Simulation summary

- GeSc4Te7 [P-3m1, No. 164]: rev-vdW-DF2 length of lattice vector a 4.133 Å, unit cell dimension c 23.77 Å, D_calc 5.410 g cm⁻³, average nearest-neighbour interatomic distance 2.886 Å
- antifluorite Mg2Sn: PBE E_f -0.19 eV per atom [measured: formation enthalpy -75 kJ/mol, or -0.26 eV/atom (experimental value quoted from earlier work)]
- CdZn2Te3 [C2221]: revPBE+D3 CBM effective mass 0.09 m_e
- Co3Cu2 [C2/m, No. 12]: MEAM (force field) volume per atom 11.6 Å3/atom